First-principles data

crystal  symmetry  method  V/N [A^3/atom]  observed
Hf3P3Pd4  Pnma, no. 62  r2SCAN  16  volume 15.40 Å³/atom (295 K, diffraction)
As4Cu6Sr  I4/mmm, no. 139  r2SCAN  17  -